Computed values

[diffusion Monte Carlo] columbite calcium metaniobate, on the r2SCAN structure: atomisation energy per atom = 6.65 eV atom⁻¹
[OFR2] rhombohedral bismuth(III) telluride (R-3m) (remark: without LO-TO splitting): highest optical phonon frequency at Γ = 144 cm⁻¹; vs experiment: highest zone-centre phonon 134 cm⁻¹ (single crystal, 298 K, A1g Raman mode, bulk, Raman spectroscopy)
[DFT-PBE] CsCuZrS3 (Cmcm): cell volume per atom = 24 Å^3/atom
[HSEsol] VMoO5 (P4/n): theoretical lowest direct bandgap = 3.01 eV; vs experiment: optical gap 0.9 eV (direct allowed plot, lower of two edges, photoacoustic spectroscopy)
[hybrid DFT (HSE06)] P-phase sodium niobium oxide (Pbcm): theoretical lowest direct bandgap = 3.90 eV; vs experiment: smallest direct gap 4.45 eV (295 K, spectroscopic ellipsometry)
[r²SCAN0] orthorhombic Bi2I4O13 (P212121), on the r2SCAN structure: theoretical band gap = 5.5 eV
[DFT (r2SCAN)] tetragonal Cr5B3 (I4/mcm): cell volume per atom = 9 Å^3/atom; vs experiment: volume 9.18 Å³/atom (diffraction)
[r²SCAN+rVV10 with independent particles and HSE06's gap, where absorption reaches 1 per μm] orthorhombic BiPS4 (bismuth thiophosphate) (Ibca), on the r2SCAN+rVV10 structure: theoretical optical band gap = 2.45 eV